First-principles data

At the r²SCAN level, HfYNO2 (I2_12_12_1) (at 20 GPa) shows a directionally averaged hole effective mass (harmonic mean) of 1.031 mₑ. According to SG4, Pb6SiS8 (F-43m) has a directionally averaged hole effective mass (harmonic mean) of 1.592 mₑ. At the vdW-DF-cx level, AlAgMg2Te4 (I-42m) (-1.5% biaxial strain in the (100) plane, other dimensions held) shows a directionally averaged hole effective mass (harmonic mean) of 0.419 mₑ. According to GGA-PBEsol, Zn4O3S (I-42m) (+1.6% uniaxial strain along [110]) has a directionally averaged hole effective mass (harmonic mean) of 0.343 mₑ, an E_strained − E_unstrained of 1.041 meV atom⁻¹ and a stress along the uniaxial loading direction (positive for tension) of 1.613 GPa. At the r²SCAN level, Sn2PbBaO6 (Amm2) (-1% biaxial strain in the (001) plane) (remark: doubtful) shows a directionally averaged hole effective mass (harmonic mean) of 1.277 mₑ. According to rVV10, C4H6N4O3Se2 (P-1) (remark: doubtful) has a directionally averaged hole effective mass (harmonic mean) of 5.418 mₑ. At the rVV10 level, O1-NiO2 (+1.6% uniaxial strain along [1-100]) (remark: doubtful: it relaxed to a cell whose proportions differ from the given one's by over 8%) shows a directionally averaged hole effective mass (harmonic mean) of 3.125 mₑ, an E_strained − E_unstrained of 2.315 meV atom⁻¹ and a stress along the uniaxial loading direction (positive for tension) of 4.760 GPa. At the LDA level, C4Cl4S3 (P-1) (at 3 GPa) shows a directionally averaged hole effective mass (harmonic mean) of 2.807 mₑ. At the TASK level, HP-clinoenstatite MgSiO3 (remark: doubtful) shows a directionally averaged hole effective mass (harmonic mean) of 2.901 mₑ. According to vdW-DF-cx, WNiSr2O6 (I4/m) (-2% uniaxial strain along [001]) has a directionally averaged hole effective mass (harmonic mean) of 0.709 mₑ and a maximum local spin moment of 1.562 μ_B. Experiment gives WNiSr2O6 (I4/m) an ordered moment of 1.9 μB (for Ni, give or take 0.2, at 1.5 K, by neutron diffraction, on a powder). According to mTASK, AlCuMg2S4 (I-42m) (remark: doubtful) has a directionally averaged hole effective mass (harmonic mean) of 5.175 mₑ. At the GGA-PBEsol level, Al3Ga2P5 (R3m) (+1.2% uniaxial strain along [11-20]) shows a directionally averaged hole effective mass (harmonic mean) of 0.289 mₑ, an E_strained − E_unstrained of 1.117 meV atom⁻¹ and a stress along the uniaxial loading direction (positive for tension) of 1.508 GPa. At the GLLB-SC level, Cd8Mg2S6TeSe3 (Pm) (at 2 GPa) shows a directionally averaged hole effective mass (harmonic mean) of 0.567 mₑ. According to GGA-PBEsol, LuZnPO (R-3m) has a directionally averaged hole effective mass (harmonic mean) of 0.340 mₑ, a GH of 62.34 GPa, a Young's modulus (Voigt–Reuss–Hill average) of 158.2 GPa, an elastic tensor component C11 of 205.3 GPa and an elastic tensor component C12 of 83.24 GPa. At the PBEsol+U level, Cd2UP2O10 (C2/m) shows a directionally averaged hole effective mass (harmonic mean) of 1.812 mₑ, a GH of 34.89 GPa, a Young's modulus (Voigt–Reuss–Hill average) of 90.15 GPa, a Hill-averaged Poisson ratio of 0.292 and a vL (polycrystal) of 4.743 km/s. At the GGA-PBEsol level, BaAgCuSe2 (Cmme) shows a directionally averaged hole effective mass (harmonic mean) of 0.464 mₑ. At the SCAN+rVV10 level, Rb3NbO4 (I-42m) (+4.5% biaxial strain in the (100) plane, other dimensions held) (remark: doubtful) shows a directionally averaged hole effective mass (harmonic mean) of 5.057 mₑ. At the r²SCAN-L level, Ti4SrBa5O14 (Amm2) (at 4.5 GPa) (remark: doubtful) shows a directionally averaged hole effective mass (harmonic mean) of 1.450 mₑ. According to r²SCAN+D3(BJ), C28H12F4N4O2S2 (P-1) (at 1 GPa) (remark: doubtful: two programs disagree under rVV10) has a directionally averaged hole effective mass (harmonic mean) of 1.246 mₑ. At the r²SCAN+rVV10 level, SnSe (P2_1/m) (-2% uniaxial strain along [100]) shows a directionally averaged hole effective mass (harmonic mean) of 0.118 mₑ, an E_strained − E_unstrained of 0.531 meV atom⁻¹ and a stress along the uniaxial loading direction (positive for tension) of -0.320 GPa. When unstrained SnSe (orthorhombic, distorted NaCl, Pnma) is measured, the hole mass is 0.15 m_e. At the HSE06+D3 level, C16H11N3 (P-1) (remark: doubtful) shows a directionally averaged hole effective mass (harmonic mean) of 2.781 mₑ. At the LDA+U level, MoSrTeO6 (P312) (on the lattice of SrMnTeO6) (remark: doubtful) shows a directionally averaged hole effective mass (harmonic mean) of 2.909 mₑ. At the r²SCAN level, AlGa4As5 (I-4) (+1.5% biaxial strain in the (001) plane) shows a directionally averaged hole effective mass (harmonic mean) of 0.141 mₑ, an E_strained − E_unstrained of 3.698 meV atom⁻¹ and an average in-plane normal stress (+ tensile, − compressive) of 1.770 GPa. At the optPBE-vdW level, AlCuF6 (P-3) (remark: doubtful) shows a directionally averaged hole effective mass (harmonic mean) of 6.381 mₑ and a maximum local spin moment of 0.963 μ_B.